Calculations on Cs$_6$PtGa$_4$S$_{10}$ (P$\bar{1}$) with HSE06 yield a calculated energy gap of 3.4 eV.

With r2SCAN, we obtain for Tc$_3$NiPd$_2$ (P2$_1$/m) a theoretical density of 11.37 g/cm^3, a formation energy with respect to competing phases of 45 meV/atom, a cohesive energy E$_c$ of 5.32 eV per atom and a N(E$_F$) of 0.75 per eV per atom.

Calculations on Zr$_3$V$_3$N (Fd$\bar{3}$m) with r2SCAN yield a theoretical density of 6.48 g/cm^3, a formation energy with respect to competing phases of 16 meV/atom, a cohesive energy E$_c$ of 5.70 eV per atom and a N(E$_F$) of 0.81 per eV per atom.

Calculations on Hf$_2$Os$_3$Si (P6$_3$/mmc) with r2SCAN yield an enthalpy of formation of -0.5 eV per atom.

With r2SCAN, we obtain for Ni$_3$Pt$_8$Cu (P$\bar{3}$m1) a modulus of rigidity of 89 GPa and an E-modulus of 238 GPa.

Calculations on Mg$_3$NiSbTe$_2$ (R3m) with r2SCAN+rVV10 yield a theoretical density of 5.29 g/cm^3, a formation energy with respect to competing phases of 74 meV/atom, a cohesive energy E$_c$ of 3.29 eV per atom and a N(E$_F$) of 0.30 per eV per atom.

Calculations on Li$_5$Ca$_4$MgSiPN$_8$ (Pm) with PBE0 yield a calculated minimum direct band gap of 4.34 eV, a theoretical density of 2.89 g/cm^3 and a formation energy with respect to competing phases of 24 meV/atom.

Calculations on SrNiGa$_3$ (I4mm) with r2SCAN yield a magnetization M of 0.0 μ_B/atom.

Experiment gives Cr2GaN (P63/mmc) a density of 6.82 g/cm³ (hexagonal, calculated from lattice parameters). Calculations on Cr$_2$GaN MAX phase with r2SCAN yield a theoretical density of 6.70 g/cm^3, a formation energy with respect to competing phases of 33 meV/atom, a cohesive energy E$_c$ of 4.11 eV per atom and a N(E$_F$) of 0.48 per eV per atom.

Calculations on Mg$_2$ZnO$_3$ (C2/m) with r2SCAN+rVV10 yield a bulk modulus of 178 GPa.

Calculations on orthorhombic calcium metatantalate with r2SCAN yield an enthalpy of formation of -3.3 eV per atom.

With r2SCAN+D4, we obtain for GaTa$_{52}$Se$_{27}$ (P1) a V/N of 20 A^3/atom.

Calculations on the (010) surface of RbCaCl3 (Pnma) with r2SCAN+rVV10 yield a surface energy σ of 0.3 J m⁻².

With r2SCAN, we obtain for Ba2CuRuO6 (P63/mmc) a magnetization M of 0.0 μ_B/atom.

Calculations on Ca$_2$Ni$_{17}$ (R$\bar{3}$m) with r2SCAN yield a theoretical density of 7.62 g/cm^3, a formation energy with respect to competing phases of 14 meV/atom, a cohesive energy E$_c$ of 4.42 eV per atom and a N(E$_F$) of 0.94 per eV per atom.

As measured, Zn2VN3 (alloy, P63mc) has a band gap of 2.15 eV (film, optical transmittance edge). Calculations on Zn$_2$VN$_3$ (Cmc2$_1$) with HSE06 yield a calculated minimum direct band gap of 2.53 eV.

Calculations on MnO(PO$_4$) (Pnma) with r2SCAN+U yield a maximum magnetic moment on an individual atom of 2.40 Bohr magnetons, a saturation magnetic polarisation J$_s$ of 0.00 T and an energy gain of the FM state over the most stable alternative spin configuration of -8 meV per magnetic atom.

Calculations on the (100) face of B20 cobalt monosilicide (P2$_1$3) (spin-restricted) with r2SCAN yield a surface energy σ of 2.1 J m⁻².

Calculations on LaBi$_2$Cu$_3$O$_3$Se$_3$ (Pmmn) with r2SCAN yield a V/N of 18 A^3/atom.

Calculations on CuZn$_2$GaTe$_4$ (Pmn2$_1$) with HSE06 yield a calculated energy gap of 1.8 eV.

With band alignment in G0W0 (on r2SCAN's bands), we obtain for the (110) face of potassium metagallate (I$\bar{4}$2d) (against: CdTe) an E$_{vac}$ − E$_{VBM}$ at the G0W0 level of 7.47 eV, a depth of the G0W0 quasiparticle conduction band edge below the vacuum level of 1.74 eV, a conduction-band discontinuity ΔE$_C$ with respect to CdTe (one-shot GW, lowest-energy surface) of 2.75 eV, a G0W0 valence band offset (hole barrier) from CdTe at the most stable surface of 1.18 eV and a G0W0 limiting barrier height from CdTe of 1.18 eV.

With r2SCAN, we obtain for NaLiTa7C6N2 (P3m1) an enthalpy of formation of -0.8 eV per atom.

Calculations on In4SiTe4 (Pa-3) with r2SCAN+rVV10 yield a bulk modulus of 29 GPa.

With r2SCAN+rVV10, we obtain for NaInMo$_2$O$_8$ (I$\bar{4}$) a theoretical density of 5.40 g/cm^3, a formation energy with respect to competing phases of 24 meV/atom and a cohesive energy E$_c$ of 5.32 eV per atom.

Calculations on the (101) surface of Na14Tl (P42/mnm) with r2SCAN yield a surface energy σ of 0.2 J m⁻².

Calculations on the (0001) face of GdGa$_2$ (P6/mmm) with r2SCAN yield a surface energy σ of 1.5 J m⁻².

Calculations on tin monoxide (P2$_1$3) with r2SCAN, with faces that a learned potential relaxed and DFT didn't yield an E$_f$ (5 nm NP, from slabs relaxed by MLIP, not DFT) of -1.174 eV per atom.

With HSE06, we obtain for K$_3$HgInTeS$_3$ (P2$_1$/c) a calculated energy gap of 2.4 eV.

With r2SCAN, we obtain for YBiO$_4$ (P2/c) a theoretical density of 7.62 g/cm^3, a formation energy with respect to competing phases of -8 meV/atom and a cohesive energy E$_c$ of 5.17 eV per atom.

Calculations on SrSc$_2$AsS$_2$ (P$\bar{3}$m1) with r2SCAN yield a surface energy γ of the lowest-energy face in its most stable termination of 0.58 J m⁻² and a work function of the most stable termination of the lowest-energy surface of 2.55 eV.

Calculations on W$_9$FeAl (R3m) with r2SCAN yield an enthalpy of formation of 0.0 eV per atom.

With r2SCAN+U+rVV10, we obtain for Ca$_7$MnTaW$_7$O$_{32}$ (P1) (remark: the magnetic order is undecided) a maximum magnetic moment on an individual atom of 3.38 Bohr magnetons.